First-principles data

With DFT-LDA, we obtain for NbNaSeS in P-6m2 (-0.75% strain applied along the [0001] axis) a volume of 18 Å³/atom.

With PET-OMat-S (machine-learned potential), we obtain for GaPtCu6 in P4/mmm a volume of 13 Å³/atom.

With LAK, we obtain for La2CH2 in I-4m2 (at 6 GPa) a volume of 23 Å³/atom.

With SevenNet-l3i5 (machine-learned potential), we obtain for MnCrTe2 in P4/mmm a volume of 24 Å³/atom.

Calculations on BiTb2O2 in I4/mmm (biaxial ε∥ = -3%, (100) plane) with DFT (PBE) yield a volume of 20 Å³/atom.

In the lab, unstrained ReB2 (P63/mmc) shows a volume of 9.08 Å³/atom (diffraction). Calculations on hexagonal ReB2 in P63/mmc (+1% uniaxial strain along [1-100]) with DFT (r2SCAN) yield a volume of 9 Å³/atom.

Calculations on titanium monosilicide in F-43m (at a pressure of 12 GPa) with MS2 yield a volume of 21 Å³/atom.

With PET-OMat-S (machine-learned potential), we obtain for SnCSi6 in R3m (biaxial ε∥ = +1.5%, (0001) plane) a volume of 19 Å³/atom.

Calculations on Nb2CSn MAX phase with DFT (r2SCAN) yield a volume of 16 Å³/atom.

With DFT (PBEsol), we obtain for ordered Cd0.5Zn0.5Se in P3m1 (-3% strain applied along the [1-100] axis) a volume of 25 Å³/atom.

As measured, unstrained NiGe (Pnma) has a volume of 13.40 Å³/atom (diffraction). With DFT (PBEsol), we obtain for orthorhombic NiGe in Pnma (-1.6% uniaxial strain along [100]) a volume of 13 Å³/atom.

With PET-OMAD-S+D3(BJ) (machine-learned potential), we obtain for ordered MoS0.75Se1.25 in Pm (+0.5% strain applied along the [100] axis) a volume of 18 Å³/atom.

With GFN1-xTB (tight binding), we obtain for inverse spinel magnesium gallium oxide in Imma (+0.75% strain applied along the [001] axis) a volume of 11 Å³/atom.

With PET-MAD-S 1.6 (machine-learned potential), we obtain for HfSi5N8 in Pm a volume of 11 Å³/atom.

With optB88-vdW, we obtain for Zr2S2SeTe in P3m1 a volume of 26 Å³/atom.

Calculations on TiHfGe2Si2 in C2 (+1.6% strain applied along the [001] axis) with DFT (PBE) yield a volume of 16 Å³/atom.

Calculations on ordered W0.5Mo0.5S2 in R3m (biaxial ε∥ = +1%, (0001) plane) with PBE+D3(BJ) yield a volume of 18 Å³/atom.

Calculations on Zn2Ta in Fd-3m with PET-OMat-S (machine-learned potential) yield a volume of 15 Å³/atom.

Calculations on Cr2OSCl2 in Pmm2 with DFT-LDA yield a volume of 17 Å³/atom.

Calculations on CdCa3F8 in Cmmm with AM05 yield a volume of 13 Å³/atom.

With DFT (PBEsol), we obtain for In2KCAs in P4mm a volume of 26 Å³/atom.

With DFT (PBE), we obtain for GaScO3 in R3c a volume of 11 Å³/atom.

Calculations on Al4Cu3LiO8 in C2 with DFT (PBEsol) yield a volume of 11 Å³/atom.

Experiment gives unstrained ZnWO4 (P2/c) a volume of 11.03 Å³/atom (diffraction). With DFT (PBEsol), we obtain for monoclinic zinc tungsten oxide (-0.75% strain applied along the [100] axis) a volume of 11 Å³/atom.

Calculations on ScB7P8 in Pmm2 with PBE+D3(BJ) yield a volume of 16 Å³/atom.

With GFN1-xTB (tight binding), we obtain for B2NAs in Cm a volume of 11 Å³/atom.

Calculations on SnCoAu2 in Fm-3m with DFT (PBEsol) (remark: not the ground state) yield a volume of 17 Å³/atom.

Calculations on Cd3S2Se in I-4m2 with DFT (PBEsol) yield a volume of 26 Å³/atom.

Calculations on Al4CuTi in Amm2 (biaxial ε∥ = +1%, (001) plane) with CHGNet 0.3.0 (machine-learned potential) yield a volume of 15 Å³/atom.

Calculations on ordered HgSe0.5Te0.5 in R3m (biaxial ε∥ = +2%, (10-10) plane) with DFT-LDA yield a volume of 32 Å³/atom.

With DFT-LDA, we obtain for 1T-hafnium(IV) selenide in P-3m1 a volume of 23 Å³/atom.

Calculations on Ge3Hf3N8 in P-6 with DFT-LDA yield a volume of 14 Å³/atom.